Simulation summary

HgSnN2 (R3m, no. 160); PET-MAD-S 1.6 (machine-learned potential); Voigt–Reuss–Hill shear modulus 30.53 GPa; VRH Young's modulus 83.40 GPa; single-crystal elastic constant C11 146.1 GPa; single-crystal elastic constant C12 76.00 GPa; single-crystal elastic constant C13 77.41 GPa; single-crystal elastic constant C33 184.3 GPa
NiAs-type chromium antimonide (P6_3/mmc, no. 194); r2SCAN; mean atomic volume 21 A^3/atom [expt.: volume = 19.88 Å³/atom (diffraction)]
copper aluminum ditelluride (CuAlTe2) (I-42d, no. 122), -1.2% uniaxial strain along [110]; SevenNet-l3i5 (machine-learned potential); strain energy E_s 0.755 meV per atom; applied uniaxial stress (σ > 0 for tension) -0.722 GPa
ThCr2Si2-type BaCo2As2 (I4/mmm, no. 139); PBEsol; mean atomic volume 19 A^3/atom
Zr3NiSi4 (Pm, no. 6); PBEsol; mean atomic volume 16 A^3/atom
Mg2HgTe3 (Imm2, no. 44); PBE; electron band mass 0.12 m_e
ordered NbAs0.5P0.5 (Pc, no. 7), +1.5% uniaxial strain along [001]; MACE-MPA-0 (machine-learned potential); mean atomic volume 17 A^3/atom
trizinc diantimonide (Zn3Sb2) (Pn-3m, no. 224); rVV10 (remark: doubtful: it includes the strain energy of another functional's geometry); formation energy 0.2 eV/atom [expt.: Zn3Sb2 (phase not stated): formation enthalpy = -0.0632 eV/atom (298 K)]
PbGe5C2 (P3m1, no. 156), at 8 GPa; GFN1-xTB (tight binding); theoretical E_g 0.0 eV
δ-GaSe (P63mc); PBE+D4 (remark: doubtful: it includes the strain energy of another functional's geometry); formation energy -0.6 eV/atom [expt.: GaSe (phase not stated): formation enthalpy = -38 kcal/mol (298 K)]
zincblende gallium antimonide (F-43m, no. 216); PBEsol; mean atomic volume 28 A^3/atom
Ag4CoNi3O8 (C2/m, no. 12); PBE+U; magnetization M 0.1 Bohr magnetons per atom
Ba2TaSnO6 (P4/mmm, no. 123), +3% biaxial strain in the (001) plane; PBE (remark: doubtful); near-Fermi-level density of states (DOS, window half-width ≈ 0.4 eV) 0.174 states/eV per atom
B1 yttrium nitride; r2SCAN; bulk modulus K 170 GPa
ordered Hf0.5Zr0.5SnS4 (Pm, no. 6), -1% biaxial strain in the (001) plane; HSE06+D3(BJ)-ATM; theoretical E_g 1.6 eV
Cs2AgLaCl6 (Fm-3m, no. 225); PBE; mass per unit volume 3.521 g/cm^3; mean distance to the closest neighbouring atom 3.002 angstrom; cell parameter a 11.10 angstrom; mean bond length between the Ag site and its 6 nearest neighbours 2.770 angstrom
ReMoO6 (P4212), -1% biaxial strain in the (100) plane; PET-OMat-S (machine-learned potential); mean atomic volume 14 A^3/atom
ordered ZrNCl0.5Br0.5 (Pmm2, no. 25); PBE+D3(BJ); lowest Γ-point phonon frequency excluding acoustic modes (imaginary reported as negative) 55.71 cm⁻¹
KGdIr2Se6 (P4/mmm, no. 123), +2.4% biaxial strain in the (001) plane; r2SCAN (remark: doubtful); near-Fermi-level density of states (DOS, window half-width ≈ 0.2 eV) 0.644 states/eV per atom; spin polarization ratio near the Fermi energy 0.79 %
ZrVSiGe (Pmm2, no. 25), at 7.5 GPa; PBEsol; cell parameter a 3.574 angstrom; cell parameter along the b axis 7.210 angstrom; c-axis lattice parameter 4.731 angstrom; mass per unit volume 6.615 g/cm^3; mean distance to the closest neighbouring atom 2.528 angstrom; min. Ge–1NN distance 2.480 angstrom
Ba2ZrTaO6 (P4/mmm, no. 123); SevenNet-0 (machine-learned potential); lowest Γ-point phonon frequency excluding acoustic modes (imaginary reported as negative) 74.87 cm⁻¹
inverse Heusler Mn2CoGe (F-43m), +0.5% uniaxial strain along [001]; LDA; mean atomic volume 11 A^3/atom
Al2GaP3 (Cc, no. 9), -1.5% biaxial strain in the (001) plane; PBEsol; longest P bond length in the first coordination shell 2.363 angstrom; strain perpendicular to the (001) plane 0.823 %
MnTi2SnO6 (R3, no. 146); PBE (remark: doubtful: it includes the strain energy of another functional's geometry); formation energy -2.3 eV/atom